According to r²SCAN0, pyrophanite (MnTiO3) (space group R-3) has a formation energy of -2.98 eV per atom. Measurements on it find a formation enthalpy of -1355.6 kJ/mol, or -2.81 eV/atom (298 K).
At the AM05 level, stannite-type CCoTS (remark: in its own antiferromagnetic order) shows a net magnetic moment of 0.00 μB per atom.
According to DFT-r2SCAN, Sb2O5 (space group C2/c) has a lattice constant a of 12.688 Å, a lattice constant b of 4.798 Å, a lattice constant c of 5.440 Å and a cell angle β of 103.75 degrees. Measurements on it find a = 12.65, b = 4.78, c = 5.42 Å (powder, X-ray diffraction, on the paper's own axes).
At the DFT-PBEsol level, Ti$_2$AlC MAX phase shows a net magnetic moment of 0.00 μB per atom.
According to optB88-vdW, rhombohedral perovskite cesium germanium trichloride has a volume of 31.1 Å³ per atom.
According to DFT-PBEsol, orthorhombic perovskite calcium zirconium oxide has an isotropic shear modulus of 90.3 GPa, an isotropic Young's modulus of 228 GPa, an isotropic Poisson's ratio of 0.263, an elastic constant C11 of 305 GPa, an elastic constant C12 of 89.3 GPa and an elastic constant C13 of 117 GPa. Measurements on it find a Young's modulus of 180 GPa (ceramic).
At the r²SCAN+D3 level, cubic Co$_2$MnGe (space group #225) shows a formation energy of -0.31 eV per atom. Experimentally, it has a formation enthalpy of -127 kJ/mol (give or take 0.031, at 298 K, by direct synthesis calorimetry).
According to PBE0, tetragonal BaCuTeF (space group #129) (r2SCAN-optimized structure) has a calculated least direct gap of 2.60 eV. When it is measured, the band gap is 2.3 eV (298 K, bulk sample).
According to DFT-r2SCAN, AuCl3 (space group P21/c) has a formation energy of -0.41 eV per atom. In experiments on it, the formation enthalpy is -28.3 kcal/mol (298 K).
At the r²SCAN-L level, omeiite (OsAs$_2$) (space group #58) shows a volume of 17.4 Å³ per atom. As measured, OsAs2 (Pnnm) has a volume of 16.82 Å³/atom (diffraction).
At the revPBE+D3 level, hcp zirconium shows an elastic constant C33 of 179 GPa, an elastic constant C44 of 23.7 GPa and an elastic constant C66 of 44.6 GPa. Experimentally, Zr (P63/mmc) has a C33 of 165.17 GPa (hcp, single crystal, 298 K), a C44 of 32 GPa (hexagonal, single crystal, 293 K) and a C66 of 35.3 GPa (α, single crystal, 298 K).
At the DFT-PBEsol level, orthorhombic BaV$_2$O$_6$·H$_2$O (space group #19) shows a volume of 13.5 Å³ per atom.
According to HSE06+D3, aragonite calcium carbonate has an electronic permittivity of 2.68. When CaCO3 (calcite, R-3c) is measured, the electronic permittivity is 2.683 (in the basal plane, extrapolated from visible refractive index, refractive index dispersion).
According to B3LYP, wulfenite (PbMoO4) (space group I41/a) (on the r2SCAN structure) has a calculated least direct gap of 4.29 eV.
At the r²SCAN+D3 level, Cs2ZnGe3Se8 (space group P212121) shows a volume of 30.1 Å³ per atom. In the lab, it shows a volume of 30.14 Å³/atom (293 K, diffraction).
According to r²SCANh, argyrodite-type Ag$_7$AsS$_6$ (r2SCAN-optimized structure) has a calculated least direct gap of 1.42 eV.